{"formula": "CaNbO4", "sg": "P2_1/c", "xc": "HSE06 with spin-orbit coupling", "calculated band gap [eV]": 3.9}
{"formula": "Ho3Ni2Si3", "sg": "Cmcm", "xc": "r2SCAN", "remark": "4f levels left out", "calculated band gap [eV]": 0.0}
{"formula": "Bi2O6S", "sg": "C2/c", "xc": "r2SCAN+rVV10", "calculated band gap [eV]": 3.3}
{"formula": "Al7N8Y", "sg": "Cm", "xc": "r2SCAN", "calculated band gap [eV]": 3.8}
{"formula": "Cu2La2Pb", "sg": "Cmmm", "xc": "HSE06", "calculated band gap [eV]": 0.0}
{"formula": "Li2MgGeO4", "sg": "Pc", "xc": "HSE06", "calculated band gap [eV]": 5.9, "experiment": "Li2MgGeO4 (orthorhombic Pmn2_1, Pmn21): band gap = 5.47 eV (powder, 300 K, diffuse reflectance spectroscopy)"}
{"formula": "AuFe2GaTe4", "sg": "I-42m", "xc": "HSE06", "calculated band gap [eV]": 1.5}
{"formula": "ordered HgSe0.75S0.25", "sg": "Pmn2_1", "xc": "r2SCAN+rVV10", "calculated band gap [eV]": 0.0}